r2SCAN+U gives Mn2FeTaO6 (space group R3) a formation energy of -2.39 eV/atom.
r2SCAN predicts that NaHg2O2I (space group P6222) has a volumetric mass density of 7.40 g cm⁻³, an E_compound − E_competing phases of -46 meV per atom and a cohesive energy Ec of 2.31 eV/atom.
r2SCAN predicts that the (103) Ga4SnSb2Te surface (space group No. 121) has a specific surface energy of 0.59 J/m².
r2SCAN+rVV10 gives AgAuGa2Te2Se2 (space group No. 5) a formation energy of -0.33 eV/atom.
r2SCAN gives Mn2Ga5 (space group No. 127) a shear modulus of 60 GPa and an E of 145 GPa.
r2SCAN predicts that the (11-1) RuSi15B8P8 surface (space group No. 5) (remark: may be polar) has a specific surface energy of 1.77 J/m².
r2SCAN gives TcRu3 (space group No. 194) a magnetic moment per atom of 0.00 μ_B/atom.
HSE06 (on a learned potential's structures, which DFT didn't relax again where its forces were small, with any size correction from that potential's own relaxations, and in HSE06's lattice) predicts that ZnCoF6 (space group No. 148) (remark: here with no correction for the supercell's size) has an activation energy for fluorine migration by the vacancy mechanism along the most favourable path, calculated with HSE06 of 0.768 eV.
r2SCANh predicts that MgHgS2 (space group No. 115) has a magnetic moment per atom of 0.00 μ_B/atom.
r2SCAN gives SrNiAl4 (space group No. 63) a volume of 18.6 Å³ per atom.
r2SCANh gives Ba8Pt8Te8SeO47 (space group No. 1) a calculated bandgap energy of 3.10 eV.
r2SCAN gives the (11-20) surface of LaCu2Ga3 (space group P6/mmm) an E_vac − EF of 4.12 eV.
r2SCAN gives Ag6ZnSn (space group No. 38) a shear modulus of 21 GPa and an E of 59 GPa.
r2SCAN gives La2PtO4 (space group No. 64) a formation energy of -2.81 eV/atom.
r2SCAN gives Ti4C2ON (space group R-3m) a shear modulus of 170 GPa and an E of 419 GPa.
HSE06 predicts that BiSb3Te6 (space group No. 26) has a calculated lowest direct bandgap of 0.99 eV and a calculated band gap in the presence of spin-orbit coupling of 0.40 eV. As measured, BiSb3Te6 (alloy, R-3m) has a band gap of 0.17 eV (FTIR absorption edge).
r2SCAN gives AgZn16Si15O48 (space group No. 1) a magnetic moment per atom of 0.04 μ_B/atom.
HSE06 gives TlBi3O4Cl2 (space group No. 38) a calculated lowest direct bandgap of 2.78 eV.
r2SCAN+U predicts that perovskite CaCrO3 has a shear modulus of 108 GPa and an E of 274 GPa.
a hydrogen-like model (on r2SCAN's band mass) gives Mg_Al in CuZn2AlTe4 (space group No. 121) (remark: a hydrogen-like estimate) an acceptor energy level EA measured from the top of the valence band of 0.05 eV and an ionization energy of the deepest defect level, measured from the nearer band edge of 0.05 eV.
r2SCAN gives Li3Mg5GeSb3 (space group No. 160) a shear modulus of 33 GPa and an E of 78 GPa.
r2SCAN predicts that Fe4Pt5Zn (space group P4/mmm) has a K0 of 214 GPa.
r2SCAN+rVV10 gives Nb2MoO8 (space group P1) an electron effective mass of 1.37 m_e.
the study of a defect (r2SCAN, against HSE06's band edges) predicts that Cd on In's site in In3AlP4 (space group P-43m) has a formation energy of the defect with the Fermi level at mid-gap, under growth conditions that favour it of 0.32 eV.
r2SCAN predicts that Nd2Ni2Al (space group Immm) has a volumetric mass density of 7.18 g cm⁻³, an E_compound − E_competing phases of 2 meV per atom and a density of states at the Fermi level of 0.68 per eV per atom.
HSE06 gives MgGa2SnN4 (space group No. 7) a calculated bandgap energy of 2.55 eV.
HSE06+D3 predicts that β-GaSe (space group No. 194) has a volume of 23.7 Å³ per atom. Experiment gives GaSe (P63/mmc) a volume of 24.13 Å³/atom (diffraction).
r2SCAN gives SnIrSe (space group P21/c) a magnitude of the exchange splitting of the conduction band edge of 0.00 eV, a CB to CB+1 separation ΔE at the CBM k-point of 0.75 eV, a minimum VB1–VB2 splitting over states near the VBM of 0.42 eV, an effective hole mass mh* along the direction of smallest mass of 0.29 m_e, a mh* along the heaviest direction of 0.51 m_e and an abs(Ev↑ − Ev↓) of 0.00 eV.
r2SCAN gives Li3IrO4 (space group No. 65) a volumetric mass density of 6.40 g cm⁻³, an E_compound − E_competing phases of 10 meV per atom and a cohesive energy Ec of 4.55 eV/atom.
PBEsol gives the (0001) surface of PtB (space group R-3m) an E_vac − EF of 5.06 eV.
r2SCAN gives Pd6PtZn2 (space group No. 136) a volumetric mass density of 12.17 g cm⁻³, an E_compound − E_competing phases of 18 meV per atom, a cohesive energy Ec of 4.01 eV/atom and a density of states at the Fermi level of 0.88 per eV per atom.
r2SCAN+rVV10 predicts that BiZrO3F (space group No. 2) has a volume of 14.6 Å³ per atom.